Simulation summary

Compound, Symmetry, Case, Method, Remark, Result, experiment
MgZn4O5, Immm, -, r2SCAN, doubtful, hole conductivity effective mass (directional harmonic mean) 1.040 m_0, -
HfCuZn, P-6m2, "(11-20) surface, 8.6 Å film", r²SCAN+SOC, -, surface energy σ 1.96 J m-2, -
(001)-oriented Ag4Cu surface, "Cmcm, No. 63", 4.0-Å-thick slab, PET-MAD-S 1.6 (machine-learned potential), -, surface energy σ 1.10 J m-2, -
Ti4CuBi2, I4/mcm, "(100) surface, 10.5 Å film", PET-MAD-S 1.6 (machine-learned potential), -, surface energy σ 1.40 J m-2, -
monazite LaPO4, -, "neutral vacant lanthanum site (Va_La), 24-atom supercell, elemental reference states", MACE-MPA-0+D3(BJ) (machine-learned potential), -, E_f 15.26 eV, -
CaMnF6, "C2/m, No. 12", -, HSE06, -, average volume per atom 16.0 Å3/atom, -
Pt2ZnAu, "C2/c, No. 15", -, HSE06, -, average volume per atom 15.5 Å3/atom, -
Au4Ag, "I4/mmm, No. 139", "substitutional indium impurity at the silver site (In_Ag), substituted fraction x = 1/5", r2SCAN, doubtful, substitution energy E_sub -0.37 eV, -
Ag8Sn3, C2/m, "(100) surface, 13.6 Å film", optB88-vdW, -, work function φ 4.43 eV, -
TiTa8, I4/mmm, -, vdW-DF, -, theoretical VBM–CBM gap 0.00 eV, -
HfPt4Se9Te, "P3m1, No. 156", "neutral vacant selenium site (Va_Se) (site 6 of 9), periodic cell with 45 atoms", HISS, -, "near-Fermi-level density of states (DOS, window half-width ≈ 0.4 eV) 0.149 states/eV per atom", -
Sr2SnO4, "P42/ncm, No. 138", "substitutional rhodium impurity at the strontium site (Rh_Sr), substituted fraction x = 1/8", PBEsol0, -, theoretical widest band gap in the vicinity of the Fermi level 3.027 eV; theoretical E_LUMO − E_HOMO 3.027 eV; net spin magnetic moment per cell 1 Bohr magnetons; maximum spin magnetic moment on a single atom 0.770 Bohr magnetons, "undoped Sr2SnO4 (Cmce): optical gap 4.6 eV (roughly, at an unstated temperature, by optical absorption)"